We ran LDA on Sn3NbO8 [R-3m, rhombohedral] (at 2.5 GPa) (remark: doubtful: the average over energy may be far from the value at the Fermi level itself, and can even change the other way) and found that its density of states within about 0.4 eV of the Fermi level is 0.223 states/eV per atom.

We ran vdW-DF2 on Ba2RuNbO6 [P4/mmm] (+3% biaxial strain in the (110) plane) and found that its net magnetic moment is 0.12 μB/atom.

When ordered WS1.5Se0.5 [P3m1, trigonal] is calculated with optB88-vdW, the calculated smallest direct gap is 1.316 eV.

When A15 IrTi3 (-1% isotropic strain within the (111) plane) is calculated with r²SCAN, the volume is 15.6 Å³/atom. In experiments on unstrained IrTi3 (Pm-3n), the volume is 15.64 Å³/atom (diffraction).